First-principles data

According to PET-OMat-S (machine-learned potential), MnFePt6 [Fm-3m, No. 225] (remark: not the ground state) has a mean atomic volume of 15.0 Å^3/atom.
According to PET-MAD-S 1.6 (machine-learned potential), zirconium nitride [P63/mmc, No. 194] has a mean atomic volume of 12.0 Å^3/atom. As measured, ZrN (Fm-3m) has a volume of 11.99 Å³/atom (diffraction).